Simulation summary

Formula	Space group	Case	lab value	Functional	Remark	net magnetic moment μ [μB per atom]
CoFe	R-3m, #166	-	CoFe (Pm-3m): net moment = 2.42 μB/atom (at room temperature, by vibrating sample magnetometry, on an annealed powder)	DFT (PBEsol)	-	2.06
Mn2FePt9	P4/mmm, #123	-	-	r²SCAN+rVV10	-	1.16
sodium iron arsenide	P4/nmm, #129	biaxially strained by -3% in the (001) plane	-	DFT (PBE)	-	0.00
MnFeCl4	-	nanosheet	-	DFT (r2SCAN)	-	1.50
Mn2SeTe	P-4m2	on the lattice of Zn2SeTe	-	HSE03	-	2.50
MnInGaO4	R3m, #160	using the CuInGaO4 cell parameters	-	DFT (r2SCAN)	-	0.71
Ti3CrN	Pm-3m, #221	external pressure of 1.5 GPa	-	MS2	-	0.23
NbV3O8	Cmmm, #65	strained +3.38% in shear between [001] and [010]	-	DFT (PBE)	-	0.33
Fe9CoPtPd	Pm	+1.6% uniaxial strain along [001]	-	DFT (PBEsol)	-	2.21
TiFePt3Ni3	P-4m2, #115	-	-	DFT (PBE)	-	0.66
MnFeCo2	P2/m, #10	-	-	DFT (PBEsol)	-	2.03
Li3FeNi2O6	C2/m, #12	-	-	PBE+U	-	0.58
Cr6PAs5	R32, #155	-	-	DFT (r2SCAN)	-	1.33
Mn2AlGa2	Cmmm, #65	-	-	DFT (LDA)	-	0.96
Zr2VRu3Si3	Amm2	-	-	DFT (PBEsol)	-	0.09
ScTaFe3Pt3	P-4m2	+2% biaxial strain in the (001) plane	-	rSCAN	-	0.73
KTlCr2F6	Fm-3m, #225	-	-	r²SCAN0	-	0.80
TiNiCuAl	P4mm, #99	-	-	DFT (PBE)	doubtful	0.14
NaCoZr2Cl11	C2/m	-	-	DFT (PBEsol)	-	0.20
ScCoH2	Pmmm	-	-	DFT (r2SCAN)	-	0.19
CrNb2N3	I4/mmm, #139	-	-	DFT (LDA)	not the ground state	0.43
ScBi2FeO6	R3	+2.25% biaxial strain in the (0001) plane	-	DFT (PBEsol)	not the ground state	0.50
Mn2STe	P-6m2	+3.6% shear strain between [11-20] and [0001]	-	DFT (PBE)	-	0.00
B2 MnAu	Pm-3m, #221	-	-	PBEsol+SOC	-	0.00